DFT results

Calculations on C4 Ti3 W1 [Amm2] with PET-OMAD-S (machine-learned potential) yield a mean atomic volume of 12.8 Å^3/atom.
Calculations on Zn2CuAl [Cmmm] with r2SCAN+SOC yield a mean atomic volume of 13.8 Å^3/atom.
Calculations on RhCuAg4 [Pmmm] with DFT-HSE06 yield a mean atomic volume of 16.2 Å^3/atom.
With DFT (LDA), we obtain for C1 Co3 In1 [Pm3̄m] a mean atomic volume of 10.5 Å^3/atom.
With DFT-r2SCAN, we obtain for Ba2 Lu2 O5 [P4/mmm] (+3% equibiaxial strain in (001)) a mean atomic volume of 17.8 Å^3/atom.
Calculations on Sc3AuGa3Si2 [P-62m] with WC yield a mean atomic volume of 17.1 Å^3/atom.
With DFT-HSE06, we obtain for CuAu-ordered Ga₀.₅Al₀.₅As [P4̄m2] a mean atomic volume of 22.9 Å^3/atom.
Calculations on HfSiO4 [I41/amd] (+2% biaxial strain in the (110) plane) with SevenNet-l3i5 (machine-learned potential) yield a mean atomic volume of 11.2 Å^3/atom. Experiment gives unstrained HfSiO4 (I41/amd) a volume of 10.73 Å³/atom (diffraction).
With SCAN, we obtain for Cu2 Mg1 Si2 Y1 [P3̄m1] a mean atomic volume of 16.2 Å^3/atom.
Calculations on rhombohedral Ba₂BiSbO₆ (-2% equibiaxial strain in (0001)) with DFT-PBEsol yield a mean atomic volume of 15.3 Å^3/atom. Experiment gives unstrained Ba2BiSbO6 (R-3) a volume of 15.66 Å³/atom (diffraction).
With PBE0, we obtain for K1 O4 S1 [P1̄] (remark: doubtful: it relaxed to a cell whose proportions differ from the given one's by over 8%) a mean atomic volume of 16.3 Å^3/atom. Experiment gives it a volume of 14.60 Å³/atom (diffraction).
Calculations on wurtzite AlSb [P6₃mc] with DFT-PBEsol yield a mean atomic volume of 29.3 Å^3/atom. Experiment gives AlSb (F-43m) a volume of 28.86 Å³/atom (diffraction).
Calculations on Au1 Cl1 Li2 [Fm3̄m] with PET-OMat-S (machine-learned potential) yield a mean atomic volume of 18.5 Å^3/atom.
With AM05, we obtain for ordered BaSe₀.₈Te₀.₂ [Immm] a mean atomic volume of 37.2 Å^3/atom.
With BEEF-vdW, we obtain for Ag1 Cs4 Cu3 [Pmm2] (+2% equibiaxial strain in (001)) a mean atomic volume of 45.5 Å^3/atom.
With BEEF-vdW, we obtain for Rh2 Ti1 W3 [Fmm2] a mean atomic volume of 16.0 Å^3/atom.
Calculations on K1 Sb1 Zn1 [P6₃/mmc] with DFT-PBEsol yield a mean atomic volume of 30.5 Å^3/atom. Experimentally, it has a volume of 31.24 Å³/atom (diffraction).
Calculations on Ir2 La1 Ta2 [Fmmm] with OFR2 yield a mean atomic volume of 20.9 Å^3/atom.
With PET-OMAD-S (machine-learned potential), we obtain for P1 Pt1 Sr1 [P6̄m2] a mean atomic volume of 21.4 Å^3/atom.
Calculations on Ga1 Ge2 In1 O7 [Imma] with r2SCAN+D3(BJ) yield a mean atomic volume of 9.9 Å^3/atom.
With DFT-PBEsol, we obtain for Pd1 Pt2 Sc1 [P4/mmm] a mean atomic volume of 15.4 Å^3/atom.
With optB86b-vdW, we obtain for Hg1 I4 Mg2 [R3̄m] a mean atomic volume of 35.2 Å^3/atom.
With DFT (LDA), we obtain for ordered GeS₀.₅Se₀.₅ [R3̄m] a mean atomic volume of 19.8 Å^3/atom.
With DFT (LDA), we obtain for SnZnSe2 [Pmmn] a mean atomic volume of 24.6 Å^3/atom.
With HSE06+D3(BJ), we obtain for Br4 Hg1 V1 [C2/m] (remark: not the ground state) a mean atomic volume of 26.6 Å^3/atom.
Calculations on Mg3Te2S [Cc] with PET-MAD-S 1.6 (machine-learned potential) yield a mean atomic volume of 29.5 Å^3/atom.
With DFT-PBEsol, we obtain for Mg2Cd3SeTe4 [R3m] (+2.4% biaxial strain in the (10-10) plane) a mean atomic volume of 33.2 Å^3/atom.
Calculations on Lu2S3 [Pnma] with rVV10 yield a mean atomic volume of 20.8 Å^3/atom.
Calculations on LaBiSc2O6 [Imm2] with optB88-vdW yield a mean atomic volume of 13.5 Å^3/atom.
Calculations on Dy1 Ir1 Si3 [I4mm] with DFT-PBEsol yield a mean atomic volume of 16.8 Å^3/atom.
Calculations on ZnAlBS4 [I-4] with SevenNet-0 (machine-learned potential) yield a mean atomic volume of 19.2 Å^3/atom.
Calculations on B4 Nb1 [P6₃/mmc] with DFT-HSE06 yield a mean atomic volume of 8.7 Å^3/atom.